Simulation summary

With PBE, we obtain for BaMgSeTe (#160) a formation energy of -1.37 eV per atom.
Calculations on B2Fe5P (#140) (biaxially strained by +3% in the (001) plane) with PBEsol yield an a-axis lattice constant of 5.552 angstrom, a c-axis length of 9.874 angstrom, a calculated density of 7.241 g/cm^3, an average nearest-neighbour interatomic distance of 2.102 angstrom, a minimum first-shell distance around Fe of 2.128 angstrom and a maximum distance from Fe to its first-shell neighbors of 2.651 angstrom. Measurements on unstrained B2Fe5P (tetragonal, I4/mcm) find a = 5.488, c = 10.364 Å.
Calculations on H8In2Mg (#164) with LDA yield a formation energy of 0.06 eV per atom.
With WC, we obtain for CoRhNiAl3 (P3m1) a magnetic moment of 0.09 μB per atom.
With PBE, we obtain for PtNiTe2 (P-3m1) (+1.5% uniaxial strain along [1-100]) a V/N of 20.4 Å^3/atom.
Calculations on GeIr4Pd4Si7 (#6) with PET-OMat-S (machine-learned potential) yield a G_VRH of 73.24 GPa, a Hill-averaged Young's modulus of 192.5 GPa, a VRH Poisson's ratio of 0.314, a v_L (polycrystal) of 5.169 km s⁻¹, a S-wave velocity of the polycrystalline material of 2.690 km s⁻¹ and a θ_D^el of 363.3 K.
With PBEsol, we obtain for AlIn4P3Sb2 (#8) (remark: without LO-TO splitting) a highest phonon wavenumber at q = 0 (without LO–TO splitting) of 396 cm^-1.
Calculations on tetragonal SrTiO3 (I4/mcm) (+1% uniaxial strain along [001]) with PET-OMat-S (machine-learned potential) yield a V/N of 12.3 Å^3/atom. In the lab, unstrained SrTiO3 (I4/mcm) shows a volume of 11.84 Å³/atom (diffraction).
Calculations on cubic BaO3Ti (+1.5% [110] uniaxial strain, lateral dimensions fixed) with PBEsol yield an energy relative to the unstrained structure of 2.631 meV per atom and a uniaxial tensile stress (negative in compression) of 4.869 GPa.
With revPBE, we obtain for O4VW (#65) a formation energy of -2.13 eV per atom.
Calculations on AsBGaN (#187) (in the unit cell of AlBNAs) with PBE+D3(BJ) yield an average nearest-neighbour interatomic distance of 1.879 angstrom and a Ga-site bond length averaged over the 3 nearest neighbours of 1.879 angstrom.
With LAK, we obtain for Pb3SSe2 (#71) a computed minimum direct band gap of 1.185 eV.
With PET-OMat-S (machine-learned potential), we obtain for Ni3Sn (#166) a V/N of 14.1 Å^3/atom. Measurements on Ni3Sn (Fm-3m) find a volume of 13.37 Å³/atom (diffraction).
With PET-OMAD-S (machine-learned potential), we obtain for CaF2-type Al2Pt ((001) biaxial strain, ε_∥ = +2%, ε_⊥ = 0) (remark: without LO-TO splitting) a highest phonon wavenumber at q = 0 (without LO–TO splitting) of 283 cm^-1.
With rSCAN, we obtain for Fe6NiPt (#123) a density of states within about 0.2 eV of the Fermi energy of 0.598 states/eV per atom, a spin polarization near E_F of -60.82 % and a largest atomic spin magnetic moment of 3.131 μ_B.
With GW (G0W0 from PBE), we obtain for zincblende BP (#216) a computed minimum direct band gap of 4.308 eV. Measurements on BP (F-43m) find a smallest direct gap of 4.25 eV (film, photo- and electroreflectance).
Calculations on Fe5Ni3 (C222) (+2% biaxial strain in the (001) plane) with PBEsol yield a V/N of 11.2 Å^3/atom.
With GLLB-SC, we obtain for Ba2HfO4 (I4/mmm) (-3% uniaxial strain along [001], other dimensions held) a computed bandgap of 6.14 eV.
With r²SCAN, we obtain for Al4Ba (#139) (biaxially strained by +4.5% in the (001) plane) a V/N of 25.0 Å^3/atom.
With rSCAN, we obtain for Ba2SrTi3O9 (Cm) a m_e* of 0.92 m0.
With LDA, we obtain for AlGaNP (#156) ((0001) biaxial strain, ε_∥ = -3%, ε_⊥ = 0) an energy relative to the unstrained structure of 25.55 meV per atom and an average in-plane stress (tensile positive) of -9.609 GPa.
Calculations on InN6Sc4Y (#8) ([010] axis strained uniaxially by -3%) with r²SCAN yield a m_e* of 0.32 m0.
With PBEsol, we obtain for NbO5Ta (#8) ([100], [010] shear strain component = +4.5%) a computed bandgap of 1.86 eV.
Calculations on S5TaV (#25) with PBE (remark: doubtful) yield a V/N of 21.4 Å^3/atom.